According to DFT (PBEsol), HfPtSi in F-43m has a V/N of 18.3 Å3/atom. Experiment gives HfPtSi (Pnma) a volume of 15.91 Å³/atom (diffraction).
According to CHGNet 0.3.0+D3(BJ) (machine-learned potential), orthorhombic SnSiO$_{4}$ in Cmmm, #65 ((100) in-plane biaxial strain of +1.6%) has a V/N of 10.2 Å3/atom.
According to r2SCAN meta-GGA, cubic strontium titanate in Pm$\bar{3}$m, #221 ((001) in-plane biaxial strain of -0.75%) has a V/N of 11.9 Å3/atom. Experimentally, unstrained SrTiO3 (Pm-3m) has a volume of 11.91 Å³/atom (diffraction).
According to SCAN, cubic Li$_{3}$In in Fm$\bar{3}$m, #225 has a V/N of 18.1 Å3/atom.
According to DFT (PBEsol), monoclinic Ga$_{2}$ScBN$_{4}$ in Cm, #8 has a V/N of 10.5 Å3/atom.
At the DFT (PBE) level, monoclinic Co$_{2}$SbAsS$_{2}$ in P2$_{1}$, #4 ((001) in-plane biaxial strain of +0.8%) shows a V/N of 15.8 Å3/atom.
At the DFT (PBE) level, hexagonal Ti$_{3}$Co$_{3}$GeSi$_{2}$ in P$\bar{6}$2m, #189 (under 3 GPa) shows a V/N of 13.0 Å3/atom.
At the r2SCAN meta-GGA level, monoclinic GaAl$_{7}$P$_{8}$ in Pm, #6 shows a V/N of 20.5 Å3/atom.